Calculated properties

In experiments on USn3 (Pm-3m), the band gap is 0 eV (a metal, no gap). When USn3 (Pm-3m) is calculated with DFT-HSE06 (remark: not the ground state), the calculated bandgap energy is 0.00 eV.
When a (11$\bar{2}$0)-oriented SnCuSb surface (P3m1) (8.1 Å thin film) is calculated with DFT (LDA), the density of states N(E) averaged over approximately E$_{F}$ ± 0.2 eV is 0.617 states/eV per atom.
When a neutral Rh monovacancy ($\mathrm{V_{Rh}}$) in Bi$_{2}$Rh$_{3}$S$_{2}$ (R$\bar{3}$m) (28-atom supercell, elemental reference states) is calculated with PET-OMat-S (machine-learned potential), the formation energy E$_{f}$ is 0.38 eV.
When Pt substituting for Si in CsCl-type RuSi (Pm-3m) (1 in 16) is calculated with rMS-RPBEl (remark: doubtful: it includes the strain energy of another functional's geometry), the substitutional energy is 2.46 eV.
When a Re substitutional on Mn ($\mathrm{Re_{Mn}}$) in AlMn$_{4}$W (F$\bar{4}$3m) (1 in every 16 substituted) is calculated with MACE-MPA-0 (machine-learned potential), the substitutional energy is 0.62 eV.
We ran HSE12 on BaTeSe2 (C2/c) and found that its effective mass of electrons is 0.22 m₀.
We ran DFT-PBEsol on Hf substituting for Zr in YZrCo2 (P4/mmm) (1 in 8) and found that its substitutional energy is -0.14 eV.
We ran DFT-PBEsol on Pd$_{8}$Si$_{2}$S (C2/m) (remark: without LO-TO splitting) and found that its highest phonon wavenumber at q = 0 (without LO–TO splitting) is 385 cm⁻¹.
When 1T-VS$_{2}$ is calculated with DFT (LDA), the density of states N(E) averaged over approximately E$_{F}$ ± 0.4 eV is 0.679 states/eV per atom and the maximum local spin moment is 0.000 μ_B.
We ran HSE03 on a slab model of the (10$\bar{1}$0) surface of CoFe$_{3}$Ta$_{2}$ (thickness: approx. 12 Å, indexing: ordered cell, substitution: Ru for outermost Fe) (remark: doubtful: the cells may be in different spin or electronic states, so their differences needn't come from the stated change) and found that its net magnetic moment μ is 1.40 μB/atom.
When a C substitutional on O ($\mathrm{C_{O}}$) (next to 2 Zr) in Ruddlesden-Popper ZrBa$_{2}$O$_{4}$ (I4/mmm) (1 in every 20 substituted) is calculated with r²SCAN+D3(BJ)-ATM, the calculated maximum bandgap in the neighbourhood of the Fermi energy is 1.193 eV and the calculated E$_{LUMO}$ − E$_{HOMO}$ is 1.193 eV.
When Ti$_{4}$HfC$_{5}$ (I4/mmm) is calculated with DFT-r2SCAN, the calculated bandgap energy is 0.00 eV.
We ran DFT-PBEsol on a neutral Au monovacancy ($\mathrm{V_{Au}}$) (next to 6 Au, 3 In and 5 Sc) in InAu$_{3}$Sc$_{2}$ (P$\bar{3}$m1) (36-atom supercell, elemental reference states) and found that its formation energy E$_{f}$ is 1.47 eV.
When Co$_{6}$Ru (R$\bar{3}$) is calculated with r²SCAN+rVV10, the net magnetic moment μ is 1.80 μB/atom.
When a slab model of the (100) surface of Ni$_{5}$Fe$_{4}$ (approx. thickness: 11 Å, orientation: {110} (parent cubic basis), substitution: Ru for outermost Fe) is calculated with DFT-HSE06 (remark: doubtful: the cells may be in different spin or electronic states, so their differences needn't come from the stated change), the workfunction is 4.35 eV.
When Bi$_{2}$AgNi (P$\bar{3}$m1) is calculated with PET-OMat-S (machine-learned potential), the lowest optical-branch frequency at the BZ center (negative for an imaginary mode) is 75.66 cm⁻¹.